| Formula | Space group | Case | Method | Remark | Result | experimental value |
|---|---|---|---|---|---|---|
| La3Ir | - | (100) film, about 11 Å thick | vdW-DF-C09 | - | computed band gap 0.00 eV | - |
| tetragonal CrAu3 | I4/mmm | - | DFT-PBEsol | - | density of states within about 0.4 eV of the Fermi level 0.353 states/eV per atom; largest spin moment on one atom 3.684 μB | - |
| Zr5C4O | C2/m | Si substituting for C (site 1 of 2), 1 in 12 | HSE12s | - | density of states within about 0.4 eV of the Fermi level 0.244 states/eV per atom | - |
| tetragonal Hg2ZnSTe2 | I-4m2 | - | Stillinger-Weber (force field) | - | bulk modulus 51 GPa | - |
| HgZnSe2 | I-42d | (110) surface, 10.4 Å film | N12-SX | - | computed band gap 1.76 eV | - |
| tetragonal Ti3AuAl2 | P4/mmm | (110) face, 4.0 Å film | r²SCAN+SOC | - | surface energy 1.79 J/m2 | - |
| hexagonal W6P5N | P-62m | - | SevenNet-l3i5 (machine-learned potential) | - | shear modulus (Hill average) 96.54 GPa; Young's modulus (Hill average) 255.1 GPa; highest zone-centre vibration of the computed cell 473.3 cm⁻¹; energy of mixing from WN and WP in the P-6m2 structure 115.5 meV/atom; Poisson's ratio (Hill average) 0.321; longitudinal speed of sound in a polycrystal 5.298 km/s | - |
| Ba2GeTe5 | Cm | neutral Te interstitial, 32-atom cell | BEEF-vdW | - | density of states within about 0.4 eV of the Fermi level 0.199 states/eV per atom | - |
| β′-MoO3 | - | point defect Cu_Mo (site 2 of 2), 1 in 8 | DFT-HSE06 | doubtful: the cell isn't fully relaxed | computed widest gap near the Fermi level 1.774 eV; computed gap between filled and empty levels 1.774 eV; net spin moment of the cell 5 μB; largest spin moment on one atom 1.254 μB | undoped MoO3 (Pnma): band gap 2.9 eV (crystalline) |
| trigonal Mg3Pd4Al2 | P-3m1 | neutral point defect Mg_Al, 36-atom cell | AM05 | - | density of states within about 0.4 eV of the Fermi level 0.377 states/eV per atom | - |
| hexagonal Hf3Ir2RhAl3 | P-62m | (10-10) face, 18.6 Å film | DFT-PBEsol | - | surface energy 2.42 J/m2 | - |
| tetragonal FePt3 | P4/mmm | point defect Ni_Fe, 1 in 8 | DFT-r2SCAN | doubtful | substitution energy 0.92 eV | - |
| tetragonal SrH4N2 | I41/amd | (001) face, 8.2 Å film | DFT-PBEsol | - | ionization energy 3.86 eV | - |
| monoclinic Fe4B3 | C2/c | (001) face, 7.4 Å film | DFT-PBEsol | - | surface energy 3.81 J/m2 | - |
| orthorhombic La3FeC3 | Cmcm | (100) face, 8.6 Å film | DFT-HSE06 | doubtful | work function 2.56 eV | - |
| rhombohedral AgTlO2 | R-3m | point defect Au_Ag, 6.25% Au | DFT-PBEsol | doubtful | density of states within about 0.4 eV of the Fermi level 0.290 states/eV per atom | - |
| TaPd6Bi | P4/mmm | - | HSE12s | - | density of states within about 0.4 eV of the Fermi level 0.438 states/eV per atom | - |
| Ba4AsSe2 | Cmcm | - | DFT-PBEsol | - | density of states within about 0.4 eV of the Fermi level 0.571 states/eV per atom | - |
| MnPd2Ga | - | (100) thin film, about 8 Å thick ({110} on the underlying tetragonal axes), with Al for the outermost Ga | DFT-HSE06 | - | largest spin moment on one atom 4.599 μB | - |
| D019 Fe3Ga | P63/mmc | - | DFT-PBEsol | - | volume 11.5 Å³/atom | Fe3Ga (Pm-3m): volume 12.67 Å³/atom (diffraction) |
| Zr2CS MAX phase | P63/mmc | (11-20) surface, 5.1 Å film | DFT (LDA) | doubtful | work function 3.55 eV | - |
| BiSb3S3Te3 | - | Sn substituting for Bi in a sheet, 1 in 4 | DFT-PBEsol | doubtful | net spin moment of the cell 0.476 μB; largest spin moment on one atom 0.066 μB | - |
| Sc3Ru2IrAl3 | P-62m | (10-10) surface, 17.6 Å film | r²SCAN+SOC | - | density of states within about 0.2 eV of the Fermi level 0.542 states/eV per atom | - |
| triclinic Na3LiWO5 | P-1 | neutral point defect W_Na (site 2 of 3), 40-atom cell | DFT-HSE06 | - | computed widest gap near the Fermi level 2.358 eV; computed gap between filled and empty levels 1.802 eV; net spin moment of the cell 1 μB | - |
| In4GaAs2Sb3 | Imm2 | (100) surface, 8.9 Å film | DFT (LDA) | - | electron affinity 4.16 eV | - |
| rhombohedral MgGd3O | R-3m | point defect Ca_Mg, 1 in 6 | DFT-r2SCAN | - | density of states within about 0.4 eV of the Fermi level 0.773 states/eV per atom; spin polarisation near the Fermi level -1.26 %; net spin moment of the cell 0.625 μB; largest spin moment on one atom 7.263 μB | - |
| tetragonal ScMnS2 | P4/mmm | - | r²SCAN+SOC | - | density of states within about 0.4 eV of the Fermi level 0.380 states/eV per atom; largest spin moment on one atom 4.283 μB; largest orbital moment on one atom, in size 0.008 μB | - |
| ScWF6 | Fm-3m | neutral Li interstitial, 32-atom cell | DFT-r2SCAN | - | density of states within about 0.4 eV of the Fermi level 0.909 states/eV per atom | - |
| orthorhombic Sn7Ge2Si5 | Imm2 | point defect In_Sn (site 6 of 7), 1 in 14 | DFT-r2SCAN | - | density of states within about 0.4 eV of the Fermi level 0.114 states/eV per atom | - |
| rhombohedral Cs2Cu3HfF12 | R-3m | neutral point defect F_i, 36-atom cell, from the pure elements | SevenNet-l3i5 (machine-learned potential) | not the ground state | defect formation energy -1.13 eV | - |
| tetragonal Sr2Pd5P2 | P4/mmm | point defect La_Sr (16-fold site), 1 in 8 | DFT-HSE06 | - | substitution energy -1.25 eV | - |
| TlCrVI6 | P312 | (11-20) surface, 14.2 Å film | DFT-r2SCAN | - | electron affinity 5.07 eV | - |